YInAlN3 (No. 156) by optB88-vdW (remark: without LO-TO splitting) -> highest optical phonon frequency at Γ 609 1/cm
SnSiO4 (No. 12) by MACE-MPA-0 (machine-learned potential) (remark: without LO-TO splitting) -> highest optical phonon frequency at Γ 1090 1/cm
CsBr (Pm-3m), on the lattice of CsCl by PBE+D3(BJ) (remark: without LO-TO splitting) -> highest optical phonon frequency at Γ 92 1/cm [measured: unstrained CsBr (Pm-3m): highest zone-centre phonon = 76.39 cm⁻¹ (measured phonon dispersion)]
Ni4GeSi3 (No. 6) by GFN1-xTB (tight binding) (remark: doubtful: it relaxed to a cell whose proportions differ from the given one's by over 8%; without LO-TO splitting) -> highest optical phonon frequency at Γ 296 1/cm
Na6AsBi (No. 187) by PET-MAD-S 1.6 (machine-learned potential) (remark: without LO-TO splitting) -> highest optical phonon frequency at Γ 211 1/cm
LiSbS2 (No. 160) by PET-MAD-S 1.6 (machine-learned potential) (remark: without LO-TO splitting) -> highest optical phonon frequency at Γ 356 1/cm
IrCuAl4 (No. 123) by PET-OMAD-S (machine-learned potential) (remark: without LO-TO splitting) -> highest optical phonon frequency at Γ 393 1/cm
YH2 (No. 225), lattice parameters set to LaH2 values by PBEsol (remark: without LO-TO splitting) -> highest optical phonon frequency at Γ 851 1/cm
wurtzite GaAs (P63mc), +0.75% uniaxial strain along [0001] by PBEsol (remark: without LO-TO splitting) -> highest optical phonon frequency at Γ 268 1/cm [measured: GaAs (P63mc): highest zone-centre phonon = 267 cm⁻¹ (nanostructure, Raman scattering at room temperature)]
InGaAlSb3 (No. 156) by PET-OMat-S (machine-learned potential) (remark: without LO-TO splitting) -> highest optical phonon frequency at Γ 303 1/cm
Bi2Te2S, 2D sheet, uniaxial strain εxx = +3.6%, x ∥ shortest lattice vector by PET-OMat-S (machine-learned potential) (remark: without LO-TO splitting) -> highest optical phonon frequency at Γ 217 1/cm
LiBeAs (No. 129) by SevenNet-0 (machine-learned potential) (remark: without LO-TO splitting) -> highest optical phonon frequency at Γ 491 1/cm
ErYGaCd (No. 216) by PET-OMat-S (machine-learned potential) (remark: without LO-TO splitting) -> highest optical phonon frequency at Γ 140 1/cm
In2AsSb (No. 115) by PBEsol (remark: without LO-TO splitting) -> highest optical phonon frequency at Γ 196 1/cm
SiC7 (No. 215), +2.4% biaxial (001) strain at constant perpendicular cell length by GFN1-xTB (tight binding) (remark: without LO-TO splitting) -> highest optical phonon frequency at Γ 1165 1/cm
B2 HfOs by PBE (remark: without LO-TO splitting) -> highest optical phonon frequency at Γ 150 1/cm
GaAlAsSb (No. 160), -1% equibiaxial strain in (0001) by PET-MAD-S 1.6+D3(BJ) (machine-learned potential) (remark: without LO-TO splitting) -> highest optical phonon frequency at Γ 338 1/cm
Au2GaBC2 (P-6m2) by SevenNet-0 (machine-learned potential) (remark: without LO-TO splitting) -> highest optical phonon frequency at Γ 880 1/cm
wurtzite HgSe, lattice parameters set to CdSe values by PBEsol (remark: without LO-TO splitting) -> highest optical phonon frequency at Γ 184 1/cm [measured: unstrained HgSe (F-43m): highest zone-centre phonon = 133 cm⁻¹ (90 K, Raman scattering)]
InGa2P2As (No. 156) by GFN1-xTB (tight binding) (remark: without LO-TO splitting) -> highest optical phonon frequency at Γ 339 1/cm
Mg6SeSTe4 (No. 21) by PET-MAD-S 1.6+D3(BJ) (machine-learned potential) (remark: without LO-TO splitting) -> highest optical phonon frequency at Γ 329 1/cm
PbFI (P4/nmm) by PBE (remark: without LO-TO splitting) -> highest optical phonon frequency at Γ 269 1/cm
AuCuCo2As2 (P-4m2) by PET-OMat-S (machine-learned potential) (remark: without LO-TO splitting) -> highest optical phonon frequency at Γ 265 1/cm
CsNaMnF6 (No. 216) by MACE-MPA-0 (machine-learned potential) (remark: without LO-TO splitting) -> highest optical phonon frequency at Γ 553 1/cm
Hg4SSe2Te (No. 156) by PBE (remark: without LO-TO splitting) -> highest optical phonon frequency at Γ 226 1/cm
SbAlNP (No. 156) by PET-OMAD-S (machine-learned potential) (remark: without LO-TO splitting) -> highest optical phonon frequency at Γ 583 1/cm
Li2CaMn3O8 (R-3m) by PBE (remark: without LO-TO splitting) -> highest optical phonon frequency at Γ 628 1/cm
RuPt (No. 123), +1.6% equibiaxial strain in (001) by WC (remark: without LO-TO splitting) -> highest optical phonon frequency at Γ 204 1/cm
hexagonal perovskite RbNiCl3, -3% equibiaxial strain in (0001) by PBEsol (remark: without LO-TO splitting) -> highest optical phonon frequency at Γ 302 1/cm
MgZnO2 (No. 156), +1% equibiaxial strain in (0001) by LDA (remark: without LO-TO splitting) -> highest optical phonon frequency at Γ 552 1/cm
rutile TiO2, +0.5% equibiaxial strain in (001) by Buckingham (force field) (remark: without LO-TO splitting) -> highest optical phonon frequency at Γ 855 1/cm [measured: unstrained TiO2 (rutile, P42/mnm): highest zone-centre phonon = 826 cm⁻¹ (Raman)]
TlBiCl4 (Cmmm) by PET-OMAD-S (machine-learned potential) (remark: without LO-TO splitting) -> highest optical phonon frequency at Γ 252 1/cm